Computed values

formula	symmetry	system	theory	remark	result	measured
Ir$_{5}$Co$_{7}$	P3m1	-	HSE06	not the ground state	theoretical electronic band gap 0.00 eV	-
AgCuF$_{6}$	P312	-	LAK	doubtful: it includes the strain energy of another functional's geometry	formation enthalpy -1.49 eV per atom	-
MnRhBi$_{3}$	Cmmm	-	r²SCAN	-	theoretical electronic band gap 0.00 eV	-
AgNiI4	C2	-	PBEsol	-	largest on-site spin moment 1.114 μ_B	-
La$_{2}$OSeF$_{2}$	R$\bar{3}$m	under an applied pressure of 16 GPa	r²SCAN	-	cell parameter a 4.001 angstrom; c-axis length 42.35 angstrom; ρ 6.972 g/cm3; average nearest-neighbor distance 2.444 angstrom; distance from fluorine to the closest atom in its first coordination shell 2.323 angstrom; longest F–X distance (X = first-shell neighbor) 2.644 angstrom	La2OSeF2 (R-3m) at ambient pressure: a = 4.181, c = 44.782 Å (single crystal, single-crystal X-ray diffraction)
Cs$_{2}$TlAlCl$_{6}$	Fm$\bar{3}$m	(111) biaxial strain, ε = -0.75%	r²SCAN	-	theoretical electronic band gap 4.30 eV	-
L10 NiPt	-	-	PBEsol	-	DOS near E$_{F}$ (about ±0.2 eV) 1.583 states/eV per atom; average Fermi velocity 3.063 10⁵ m/s; spin polarization ratio near the Fermi energy -37.31 %; largest on-site spin moment 0.633 μ_B	Ni0.5Pt0.5 (alloy, Fm-3m): ordered moment = 0.28 μB (for Ni, magnetic diffuse neutron scattering)
Sc$_{4}$FeZn	P4/mmm	same cell size and shape as Ti$_{4}$FeZn	r²SCAN	-	DOS near E$_{F}$ (about ±0.2 eV) 0.970 states/eV per atom	-
Fe$_{3}$CoPdMn	P3m1	under an applied pressure of 5 GPa	PBEsol	-	net magnetization 1.91 μB/atom	-
Zr	Fm-3m	-	GW (G₀W₀@PBE)	-	DOS near E$_{F}$ (about ±0.4 eV) 1.446 states/eV per atom	-
B3 beryllium telluride	-	sheared by +4.5% between the [110] and [001] axes	HSE06	-	theoretical electronic band gap 2.41 eV	unstrained BeTe (F-43m): band gap = 2.8 eV (indirect)
InCu$_{2}$Sn$_{4}$	R$\bar{3}$m	-	PET-OMat-S (machine-learned potential)	-	C$_{44}$ 15.88 GPa; ν$_{H}$ 0.400; aggregate compressional wave velocity V$_{P}$ 3.085 km s⁻¹; v$_{t}$ (polycrystal) 1.259 km s⁻¹; θ$_{D}$ from the mean sound velocity 147.7 K	-